Computed values

magnesium yttrium carbide (MgY3C) (space group #221), in the unit cell of MgY3O by PBEsol → calculated band gap 0.00 eV
SrRuSi3 (space group I4mm) by rev-vdW-DF2 → calculated band gap 0.00 eV
Cu2ZnSnS3Se (space group P1), +2% uniaxial strain along [010], other dimensions held by evGW@r2SCAN → calculated band gap 0.53 eV
SiBiSe3 (space group P-31m) by HSE06+D3 → calculated band gap 1.38 eV
zinc-blende CdTe by HSE06 → calculated band gap 1.51 eV; vs lab value: band gap 1.56 eV (zincblende, 300 K)
magnesium cadmium zinc selenide (Mg3Cd2ZnSe6) (space group #156), in the unit cell of Mg3Cd2ZnS6 by r2SCAN+D3(BJ)-ATM → calculated band gap 2.00 eV
Si2C3 (space group #119), pressurized to 10 GPa by HSE06 → calculated band gap 2.04 eV
HfCrSi2C4 (space group #156) by HISS (remark: doubtful) → calculated band gap 0.43 eV
sodium gallium sulfide (NaGaS2) (space group #164), in the unit cell of NaInS2 by vdW-DF-C09 → calculated band gap 1.35 eV
cesium potassium rubidium telluride (Cs4KRb3Te4) (space group #215) by evGW@r2SCAN → calculated band gap 3.67 eV
YPd2AgGa2 intermetallic (space group #164) by HSE06 → calculated band gap 0.00 eV
strontium copper oxide (Sr2CuO3) (space group #71), biaxial ε∥ = +1%, (010) plane by PBEsol+DMFT → calculated band gap 0.00 eV; vs lab value: unstrained Sr2CuO3 (Immm): optical gap 1.5 eV (roughly, the absorption edge, at an unstated temperature)